When hexagonal Na3P (P63/mmc) (+1% biaxial strain in the (0001) plane) is calculated with r2SCAN, the volume per atom is 23.6 Å^3/atom. Measurements on unstrained Na3P (P63/mmc) find a volume of 23.32 Å³/atom (165 K, diffraction). When the Mg-Sc compound MgSc (R-3m) is calculated with LDA, the volume per atom is 21.7 Å^3/atom. When antifluorite dimagnesium stannide (Fm-3m) (at 1 GPa) is calculated with MACE-MPA-0 (machine-learned potential), the volume per atom is 25.4 Å^3/atom. In the lab, Mg2Sn (Fm-3m) at ambient pressure shows a volume of 25.80 Å³/atom (diffraction). We ran SevenNet-0 (machine-learned potential) on VTaCN (P-6m2) and found that its volume per atom is 11.6 Å^3/atom. We ran r2SCAN on cubic aluminum monophosphide and found that its volume per atom is 20.6 Å^3/atom. When magnesium cadmium telluride (Mg₃CdTe₄) (Cm) is calculated with PET-OMAD-S (machine-learned potential), the volume per atom is 33.6 Å^3/atom. When WSi₃C₄ (P3m1) is calculated with PBEsol, the volume per atom is 10.9 Å^3/atom. When platinum (Pt) (at 10 GPa) is calculated with LDA, the volume per atom is 14.3 Å^3/atom. Experiment gives Pt (Fm-3m) at ambient pressure a volume of 15.09 Å³/atom (diffraction). When antifluorite dilithium sulfide (Fm-3m) is calculated with PBEsol (remark: doubtful), the volume per atom is 15.4 Å^3/atom. When it is measured, the volume is 15.62 Å³/atom (diffraction). We ran PBEsol on caesium silver bismuth bromide double perovskite and found that its volume per atom is 35.0 Å^3/atom. We ran PET-OMat-S (machine-learned potential) on lithium zirconium nitride (Li₂ZrN₂) (P-3m1) (+2% uniaxial strain along [11-20]) and found that its volume per atom is 10.4 Å^3/atom. We ran PET-MAD-S 1.6 (machine-learned potential) on rutile-type silicon(IV) oxide (at 7.5 GPa) and found that its volume per atom is 7.6 Å^3/atom. Measurements on SiO2 (P42/mnm) at ambient pressure find a volume of 7.79 Å³/atom (diffraction). We ran LDA on Cs2ClF (P4/mmm) and found that its volume per atom is 33.2 Å^3/atom. We ran SevenNet-0 (machine-learned potential) on BaAlGeH (P3m1) and found that its volume per atom is 22.1 Å^3/atom. In experiments on it, the volume is 21.32 Å³/atom (300 K, diffraction). When rock-salt lanthanum monotelluride (Fm-3m) (at 1.5 GPa) is calculated with PBEsol, the volume per atom is 31.9 Å^3/atom. Experiment gives LaTe (Fm-3m) at ambient pressure a volume of 33.32 Å³/atom (diffraction). When antiperovskite Ni₃InN is calculated with MACE-MPA-0 (machine-learned potential), the volume per atom is 11.7 Å^3/atom. We ran PET-MAD-S 1.6 (machine-learned potential) on titanium aluminum boride (Ti₃AlB) (Pm-3m) and found that its volume per atom is 15.5 Å^3/atom. When the W-Ti compound W₇Ti (Pm-3) is calculated with PBEsol, the volume per atom is 15.9 Å^3/atom. When lanthanum ruthenium silicide (LaRuSi₃) (I4mm) is calculated with LDA, the volume per atom is 17.5 Å^3/atom. When rhombohedral elemental bismuth is calculated with PBEsol, the volume per atom is 34.4 Å^3/atom. Measurements on it find a volume of 34.99 Å³/atom (4 K, diffraction). When sodium lithium selenide (NaLiSe) (F-43m) is calculated with PBEsol, the volume per atom is 22.2 Å^3/atom. We ran revPBE on MoTaCN (P3m1) and found that its volume per atom is 10.6 Å^3/atom. We ran PBE on alpha-elemental magnesium and found that its volume per atom is 22.8 Å^3/atom. Measurements on it find a volume of 23.24 Å³/atom (diffraction). We ran PBEsol on cubic perovskite RbMgF3 (Pm-3m) and found that its volume per atom is 13.4 Å^3/atom.